r2SCAN+U+rVV10 predicts that CrMn2S6Sb (C2/c, no. 15) has a formation energy of -0.72 eV/atom.

DFT-r2SCAN predicts that the (10-13) surface of Co2BeB (P-6m2) has a surface energy of 2.24 J/m2.

Measurements on Cu2SiS3 (Cc) find a density of 3.9 g/cm³ (monoclinic, low-temperature modification, experimental density). DFT-r2SCAN gives monoclinic Cu2SiS3 (Cc) a density of 3.99 g/cm³, an energy above competing phases of 6 meV/atom and a cohesive energy of 4.10 eV/atom.

r2SCAN+rVV10 gives NaAsSe2 (Pc) a bulk modulus of 21 GPa.

As measured, HgSe (F-43m) has a volume of 28.15 Å³/atom (diffraction). r2SCAN+rVV10 predicts that tiemannite (HgSe) has a volume of 29.0 Å³/atom.

DFT-r2SCAN gives the Ba2Sb2Te5 (101) surface (P2_1/c, no. 14) a surface energy of 0.19 J/m2.

DFT-PBEsol gives CoGePd (Cmcm, no. 63) a density of 9.97 g/cm³, an energy above competing phases of 135 meV/atom and a states at Fermi level of 0.73 per eV per atom.

r2SCAN+rVV10 gives CoCuMgNiSe4 (Cmm2, no. 35) a largest atomic moment of 1.79 μB, a magnetisation of 0.05 T, a size of the spin polarisation at Fermi level of 7 % and a lead of parallel spins over the best other order of -35 meV per magnetic atom.

r2SCAN+U predicts that Li8Mn3O15Sn4 (C2/m, no. 12) has a bulk modulus of 107 GPa.

DFT-r2SCAN gives ScSi2Y2 (P4/mbm, no. 127) a net magnetic moment of 0.11 μB/atom.

r2SCAN+rVV10 gives FRb3S2 (R-3c, no. 167) a bulk modulus of 22 GPa.

DFT-r2SCAN gives BaSr6Ga4HfTa4O24 (P1) a net magnetic moment of 0.00 μB/atom.

r2SCAN+U predicts that CoFe3In4O12 (P2_1/m, no. 11) has a volume of 11.8 Å³/atom.

DFT-HSE06 predicts that hexagonal FeInO3 has a calculated band gap of 3.10 eV.

DFT-HSE06 predicts that N2O10Y2Zr5 (P-1, no. 2) has a calculated band gap of 4.26 eV.

r2SCAN+rVV10 predicts that Au2SbV (P2_1/m, no. 11) has a largest atomic moment of 2.50 μB, a magnetisation of 0.00 T, a size of the spin polarisation at Fermi level of 0.00 % and a lead of parallel spins over the best other order of -142 meV per magnetic atom.

DFT-r2SCAN predicts that BrF4KRb2TeZr (I4mm, no. 107) has a formation energy of -2.83 eV/atom.

r2SCAN+U gives CoMg2Se3 (Imm2, no. 44) a volume of 21.2 Å³/atom.

r2SCAN, under hydrostatic pressure predicts that Ag3O4V (P2_12_12, no. 18) has a bulk modulus under hydrostatic pressure of 72 GPa.

r2SCAN+rVV10 predicts that Ca4HfSi4O14·5H2O (P1, no. 1) has a shear modulus of 47 GPa and a Young's modulus of 119 GPa.

DFT-r2SCAN predicts that ilmenite-type AsLiO3 (R-3, no. 148) has a bulk modulus of 105 GPa.

DFT-r2SCAN predicts that AlIrMn2 (Cmcm, no. 63) has a formation energy of -0.56 eV/atom.

DFT-r2SCAN predicts that Au5Mn2Pd5 (C2/m, no. 12) has a bulk modulus of 159 GPa.

r2SCAN+U gives Cu20Fe2O13 (R-3m, no. 166) a formation energy of -0.69 eV/atom.